Calculated properties

According to revPBE, Pb2ZnS2Se (P3m1) has a formation energy from the elements of -0.44 eV/atom. According to GFN1-xTB (tight binding), InGaN2 (P3m1) (+2% biaxial strain in the (0001) plane, other dimensions held) has a wavenumber of the lowest-lying optical phonon at the Brillouin zone centre (negative if imaginary) of 79.83 cm⁻¹. According to r2SCAN+rVV10, ordered AlP0.5As0.5 (R3m) has an orientationally averaged effective hole mass (harmonic average) of 0.336 m_e. According to PBE, CrNiSi (Pnma) has a net magnetic moment μ of 0.00 μ_B/atom. At the GFN1-xTB (tight binding) level, ordered W0.75Mo0.25S2 (P-6m2) (+2.25% shear strain between [1-100] and [0001]) shows a calculated minimum direct band gap of 1.081 eV. When W0.75Mo0.25S2 (alloy, P63/mmc) is measured, the optical gap is 1.9 eV (1 layer, reflectance contrast at room temperature). According to PBE, wurtzite gallium monoarsenide (P63mc) has a cell volume per atom of 23.8 Å3/atom. As measured, GaAs (F-43m) has a volume of 22.59 Å³/atom (diffraction). At the GW (G0W0 from PBEsol) level, ordered Zr0.5Ti0.5O2 (Cmmm) (+2% biaxial strain in the (001) plane) shows a calculated minimum direct band gap of 3.671 eV. In experiments on unstrained Zr0.5Ti0.5O2 (alloy, Pbcn), the band gap is 3.65 eV (diffuse reflectance at room temperature). At the LDA level, beta-Ti3Au shows a mean density of states in a window of roughly ±0.2 eV centred on EF of 0.913 states/eV per atom. At the PET-OMat-S (machine-learned potential) level, Mo2F5 (C2/c) (remark: not the ground state; doubtful: it relaxed to a cell whose proportions differ from the given one's by over 8%; without LO-TO splitting) shows a highest Γ-point phonon frequency of 565 cm⁻¹. At the WC level, NbMoN2 (P-3m1) (at 15 GPa) shows a mean density of states in a window of roughly ±0.2 eV centred on EF of 0.373 states/eV per atom and a mean carrier speed at the Fermi energy of 6.379 10⁵ m/s. At the PBE+D3(BJ) level, AlB6P7 (Fmm2) shows a density ρ of 2.241 g/cm^3, a nearest-neighbor distance averaged over all atoms of 1.872 angstrom, a cell parameter a of 6.930 angstrom, a lattice constant b of 23.27 angstrom, a c lattice constant of 5.674 angstrom and an average P-site bond length (first coordination sphere) of 1.861 angstrom. At the PBE level, a free-standing 2D crystal of chromium ditelluride (CrTe2) (+1.6% uniaxial strain along a shortest lattice vector) shows a work function φ of 5.06 eV. At the rev-vdW-DF2 level, Sn2PI (Pmc21) (-0.75% biaxial strain in the (100) plane) shows a cell parameter a of 4.108 angstrom, a lattice constant b of 5.036 angstrom, a c lattice constant of 11.95 angstrom, a density ρ of 5.310 g/cm^3, a nearest-neighbor distance averaged over all atoms of 2.733 angstrom and a shortest Sn–X distance (X in the first shell) of 2.535 angstrom. According to PBE, titanium(IV) bromide (TiBr4) (C2/c) (-1.2% biaxial strain in the (001) plane) has a calculated band-gap energy of 1.56 eV. According to Stillinger-Weber (force field), Cd3Zn2S3Se2 (Cm) (+1.5% uniaxial strain along [001]) has a strain-induced change in total energy of 1.678 meV per atom and a uniaxial tensile stress (negative in compression) of 1.496 GPa. At the PBEsol level, Mg6WSeO12 (R-3) shows a bulk modulus of 143 GPa. At the MS2 level, BaPbCu4O4 (I-4m2) (remark: doubtful: it includes the strain energy of another functional's geometry) shows a formation energy from the elements of -1.01 eV/atom. At the WC level, YLuTa2O8 (C2) (remark: doubtful) shows a me* of 1.39 m_e. At the rev-vdW-DF2 level, Al3P2As (I-4m2) shows a wavenumber of the lowest-lying optical phonon at the Brillouin zone centre (negative if imaginary) of 105.7 cm⁻¹. At the HSE06@PBE level, disodium peroxide (NaO) (Immm) shows a calculated minimum direct band gap of 4.085 eV. At the PBE level, tungsten silicide (WSi2) (Fm-3m) shows a formation energy from the elements of 0.53 eV/atom. When WSi2 (I4/mmm) is measured, the formation enthalpy is -94.1 kJ/mol (298 K). According to PBE, FeNiSi2O6 (R-3) (-1% biaxial strain in the (0001) plane) has a cell volume per atom of 10.8 Å3/atom. According to LDA+U, H2NiO2 (P-3m1) has a cell volume per atom of 7.0 Å3/atom. As measured, it has a volume of 7.80 Å³/atom (293 K, diffraction). At the PBEsol level, Cd2HgSe3 (P3m1) (remark: doubtful) shows a polycrystalline shear modulus in the Voigt-Reuss-Hill approximation of 13.67 GPa, a Hill-averaged Young's modulus of 37.71 GPa, an elastic constant C11 of 74.98 GPa, an elastic constant C12 of 44.31 GPa, an elastic constant C13 of 37.14 GPa and an elastic constant C33 of 80.91 GPa. At the PET-MAD-S 1.6 (machine-learned potential) level, Ga2SbBr (R-3m) shows an elastic constant C11 of 51.30 GPa, an elastic constant C12 of 26.63 GPa, an elastic constant C13 of 18.81 GPa, an elastic constant C33 of 54.12 GPa and an elastic constant C44 of -7.19 GPa. According to PET-MAD-S 1.6 (machine-learned potential), Na3Cl2I (P-3m1) has a wavenumber of the lowest-lying optical phonon at the Brillouin zone centre (negative if imaginary) of 65.42 cm⁻¹. At the MACE-MPA-0 (machine-learned potential) level, orthorhombic perovskite barium metatitanate (+2% biaxial strain in the (001) plane) shows a cell volume per atom of 13.9 Å3/atom. Experimentally, unstrained BaTiO3 (Amm2) has a volume of 12.85 Å³/atom (diffraction). At the vdW-DF-cx level, NbZr3O8 (Pmmm) (remark: doubtful) shows a mean density of states in a window of roughly ±0.4 eV centred on EF of 0.328 states/eV per atom. At the LDA level, rhombohedral perovskite lanthanum aluminium oxide (+1.6% uniaxial strain along [1-100]) shows a cell parameter a of 5.365 angstrom, a c lattice constant of 12.93 angstrom, a density ρ of 6.688 g/cm^3, a nearest-neighbor distance averaged over all atoms of 2.006 angstrom, a shortest La–X distance (X in the first shell) of 2.483 angstrom and a largest La–ligand distance in the first coordination shell of 2.885 angstrom. Experimentally, unstrained LaAlO3 (pseudo-cubic perovskite, R-3c) has a = 3.79 Å (single crystal, pseudo-cubic lattice parameter). Experimentally, unstrained LaAlO3 (pseudocubic perovskite, R-3c) has a density of 6.51 g/cm³ (single crystal, 298 K). According to PBE, NiTeSe (P3m1) has a mean density of states in a window of roughly ±0.2 eV centred on EF of 0.514 states/eV per atom and a mean carrier speed at the Fermi energy of 5.024 10⁵ m/s. At the r2SCAN+D3(BJ) level, Lu4Ti3O12 (R-3) shows a cell volume per atom of 10.9 Å3/atom. According to LDA, La3Mn3Al2C2 (P-4m2) (at 4 GPa) has a mean density of states in a window of roughly ±0.2 eV centred on EF of 0.847 states/eV per atom, a spin polarization ratio near the Fermi energy of 5.47 % and a largest atomic spin magnetic moment of 2.870 μ_B.